First-principles data

With DFT (PBEsol), we obtain for AlAs4Ga4P in Cm a computed E_g^dir of 0.943 eV.
Calculations on S4Se3Zn7 in R3m ((0001) biaxial strain, ε_∥ = +1.6%, ε_⊥ = 0) with DFT (PBEsol) yield a computed E_g^dir of 1.304 eV.
In experiments on Si3N4 (Fd-3m), the band gap is 5.05 eV. With HSE06@PBE, we obtain for beta-silicon nitride in P63/m a computed E_g^dir of 5.960 eV.
With HSE06 hybrid DFT, we obtain for WMoSTe3 in P3m1 (+1.2% biaxial strain in the (0001) plane) (remark: doubtful: the step to a band edge, which was taken from another method's bands, may not hold here) a computed E_g^dir of 0.675 eV.
Calculations on AlInSb2 in P-4m2 (+1.5% (001) biaxial strain) with GW (G0W0 from PBE) yield a computed E_g^dir of 1.051 eV.
Calculations on Hf2O9Sr3Zr in P4/mmm ((001) biaxial strain, ε_∥ = +3%, ε_⊥ = 0) with HSE06@PBE yield a computed E_g^dir of 5.525 eV.
Calculations on SSe3Sn2 in P3m1 with HSE06@PBE yield a computed E_g^dir of 1.601 eV.
Calculations on a 2D slab of germanium monosulfide (fixed GeSe cell) with PBE0@PBE yield a computed E_g^dir of 3.198 eV.